BNi₂ (#140) was studied in r2SCAN0, where its atomic volume equals 8.3 Å3/atom. As measured, it has a volume of 8.82 Å³/atom (diffraction). Sr2SnSe5 (P21212) was studied in HSE06 hybrid DFT, where its calculated minimum direct energy gap equals 1.92 eV. alpha-Pt₂Si was studied in PET-OMATPES (a learned potential that was trained on r2SCAN), at its own relaxed structure and not DFT's, where its E_f equals -0.75 eV/atom. As measured, it has a formation enthalpy of -213 kJ/mol, or -0.737 eV/atom (298 K). Within HSEsol, chalcopyrite As₂SnZn is found to have a Debye temperature TD of 292 K. Experiment gives it a Debye temperature of 271 K (chalcopyrite, calorimetric, 0 K value, low-temperature specific heat). Er3Al5O12 (Ia-3d) was studied in r2SCAN+rVV10, where its longitudinal sound speed cl equals 7.39 km/s, its transverse sound speed cT equals 4.26 km/s and its Debye temperature TD equals 642 K. In the lab, it shows a Debye temperature of 630 K. Within r2SCAN, Reuss's bound at 300 K, F₄LiLu (#88) is found to have a bulk elastic modulus of 86 GPa. Experiment gives it a bulk modulus of 85 GPa (tetragonal I4_1/a, Birch-Murnaghan fit to experimental P-V data). Within rVV10, B2 HfRu is found to have a magnetization M of 0.00 μ_B/atom. zircon-type HoO₄V was studied in r2SCANh, where its bulk elastic modulus equals 151 GPa. In experiments on it, the bulk modulus is 143 GPa (powder, high-pressure X-ray diffraction in argon). Within r2SCANh, BaO₅Y₂Zn (#62) is found to have a unit-cell parameter a of 12.306 angstrom, a b lattice parameter of 5.698 angstrom and a length of lattice vector c of 7.061 angstrom. Experimentally, it has a = 12.324, b = 5.706, c = 7.068 Å (diffraction, on the paper's own axes). D022 Pd₃Ta (#139) was studied in r2SCAN+rVV10, corrected for spin-orbit coupling, where its E_f equals -0.49 eV/atom. Experiment gives Pd3Ta (I4/mmm) a formation enthalpy of -144.4 kJ/mol (direct synthesis calorimetry at 1473 K). Co2Al5 (P63/mmc) was studied in rVV10, where its E_f equals -0.44 eV/atom. As measured, Co2Al5 (P63/mmc) has a formation enthalpy of -290 kJ/mol (experimental value quoted from de Boer et al.). Within DFT (PBE), NiPS₃ (#12) is found to have a unit-cell parameter a of 5.830 angstrom, a b lattice parameter of 10.093 angstrom, a length of lattice vector c of 7.640 angstrom and a lattice angle β of 105.58 °. Measurements on NiPS3 (C2/m) find a = 5.81 Å (on the paper's own axes). L21 CuRh₂Sn was studied in HSEsol, where its unit-cell parameter a equals 6.089 angstrom. In experiments on it, a = 6.146 Å (L21 Heusler, powder, 298 K). Within HSE06+D3, GdSi (#62) (remark: in its own antiferromagnetic order) is found to have a magnetization M of 0.00 μ_B/atom. When it is measured, the saturation moment per atom is 3.65 μB (single crystal, in a saturating field, 4.2 K, pulsed-field magnetization up to 40 T). rock salt BaO (#225) was studied in HSEsol, where its highest phonon frequency as q → 0 including the nonanalytic term equals 418 1/cm and its LO(Γ) frequency equals 418 1/cm. When it is measured, the zone-centre LO phonon is 440 cm⁻¹. Ag2Nb(S2)(P2S6) (Pnma) (on the r2SCAN structure) was studied in CAM-B3LYP, where its calculated minimum direct energy gap equals 5.63 eV. L21 GaMnRu₂ was studied in MS2 (remark: in its own antiferromagnetic order), where its magnetization M equals 0.00 μ_B/atom. Within HSE06 hybrid DFT, AsS₂Tl (#14) is found to have an atomic volume of 28.2 Å3/atom. In experiments on it, the volume is 25.86 Å³/atom (diffraction). bunsenite (NiO) was studied in r2SCAN+rVV10, with HSE06's ε∞, where its total (electronic + ionic) dielectric constant equals 12.0. As measured, NiO (Fm-3m) has a static permittivity of 11.75 (298 K). BaO₅Tm₂Zn (#62) was studied in PBE0, where its total (electronic + ionic) dielectric constant equals 18.8. In experiments on BaO5Tm2Zn (Pnma), the static permittivity is 16.1 (at 9.9 GHz). CrCl3 (C2/m) was studied in PBE+U, where its atomic volume equals 27.2 Å3/atom. When CrCl3 (P3212) is measured, the volume is 22.60 Å³/atom (diffraction). DyO₄V (#141) was studied in revTPSS, where its E_f equals -3.02 eV/atom. Within vdW-DF-cx, Ge₃Sc₅ (#193) is found to have an E_f of -0.92 eV/atom. Within r2SCAN0, InKSe₂ (#15) is found to have a calculated bandgap of 3.51 eV. When InKSe2 (C2/c) is measured, the band gap is 2.71 eV (film, UV/visible spectroscopy).